Calculated properties

In the lab, HfO2 (Pbca) shows a volume of 11.04 Å³/atom (diffraction). When orthorhombic-I HfO2 is calculated with GGA-PBEsol, the V/N is 11.3 Å3/atom. We ran LDA on ScGaN2 in #166 and found that its V/N is 10.1 Å3/atom.